NbMoTiVSi4 (Pmm2), +1.2% biaxial strain in the (010) plane; DFT-PBEsol; volume 14.6 Å3/atom
2H-WSe2 (P63/mmc), +2% biaxial strain in the (0001) plane; DFT (LDA); volume 20.2 Å3/atom; vs expt.: unstrained WSe2 (P63/mmc): volume = 20.26 Å³/atom (diffraction)
CdMgO3Sn (P4mm), pressurized to 4 GPa; CHGNet 0.3.0+D3(BJ) (machine-learned potential); volume 12.9 Å3/atom
Al2B2Se7Sr (R32); PW91; volume 31.9 Å3/atom
Ag2NbO6Ta (R3), -2% (0001) biaxial strain; PET-OMat-S+D3(BJ) (machine-learned potential); volume 12.1 Å3/atom
GeO6Si2 (C2), -1% (001) biaxial strain; rigid-ion Morse (force field); volume 13.5 Å3/atom
GdInLi2 (Fm-3m); SCAN; volume 20.0 Å3/atom
AlSb (Cmcm), +3% uniaxial strain along [010]; DFT-PBEsol; volume 23.3 Å3/atom; vs expt.: unstrained AlSb (F-43m): volume = 28.86 Å³/atom (diffraction)
sphalerite-type CdTe; DFT-PBEsol; volume 34.2 Å3/atom; vs expt.: volume = 34.01 Å³/atom (diffraction)
MoO5Zr (I4mm), pressurized to 12 GPa; DFT-PBEsol; volume 14.9 Å3/atom
AlGaN3Y (Cm), -1.5% [100] uniaxial strain; DFT-PBE; volume 13.0 Å3/atom
AlNaPt3 (P6/mmm), -1% [0001] uniaxial strain; DFT-PBE; volume 17.5 Å3/atom
Ga2In2PSb3 (R3m), +2% (0001) biaxial strain; PBE+D3; volume 31.3 Å3/atom
PW (P-6m2), +1% [11-20] uniaxial strain; rVV10; volume 15.1 Å3/atom; vs expt.: unstrained PW (Pnma): volume = 14.39 Å³/atom (diffraction)
Cd2STe (R3m); DFT-PBE; volume 31.4 Å3/atom
Cl3K2Na (P-3m1), +1.5% (0001) biaxial strain; DFT-PBEsol; volume 27.8 Å3/atom
Ti6CN5 (C2/m), -1% biaxial strain in the (100) plane; MACE-MPA-0 (machine-learned potential); volume 9.4 Å3/atom
O2Ti (P3_221); DFT-PBEsol; volume 19.8 Å3/atom; vs expt.: O2Ti (P42/mnm): volume = 10.40 Å³/atom (diffraction)
Mg2O3Zn (P-3m1), +1% (0001) biaxial strain; DFT-PBEsol; volume 9.6 Å3/atom
C2GeSi2Sn (Imm2); DFT-PBE; volume 15.5 Å3/atom
AlCu (Pmmn), +3.6% biaxial strain in the (010) plane; PET-MAD-S 1.6 (machine-learned potential); volume 13.5 Å3/atom; vs expt.: unstrained AlCu (C2/m): volume = 14.03 Å³/atom (diffraction)
Al2CoIr (P4/mmm); DFT-PBEsol; volume 12.4 Å3/atom
AlAs3Ga5P3 (Pm), +1.2% (010) biaxial strain; DFT-PBE; volume 22.6 Å3/atom
CaO3Zr (I4/mcm); DFT-PBE; volume 13.5 Å3/atom; vs expt.: CaO3Zr (Pm-3m): volume = 12.99 Å³/atom (diffraction)
GeSi7 (Pm); Tersoff (force field); volume 20.3 Å3/atom
LiBPbO4 (I-4); DFT-PBE; volume 12.2 Å3/atom
AlNb (P4/mmm); DFT-r2SCAN; volume 16.7 Å3/atom
Al5Ta (R-3c); EAM (force field) (remark: doubtful: it relaxed to a cell whose proportions differ from the given one's by over 8%); volume 16.8 Å3/atom
C2GeSi2 (R3m), pressurized to 1.5 GPa; DFT (LDA); volume 12.0 Å3/atom
Rb2Fe2ZnO4 (C2/c); PBE+U; volume 16.7 Å3/atom
tetragonal O3PbTi, +2.4% [001] uniaxial strain; DFT-PBEsol (remark: doubtful: it relaxed to a cell whose proportions differ from the given one's by over 8%); volume 12.9 Å3/atom; vs expt.: unstrained O3PbTi (P4mm): volume = 12.62 Å³/atom (298 K, diffraction)
Ni2AgSn (Fm-3m); DFT-PBEsol; volume 14.1 Å3/atom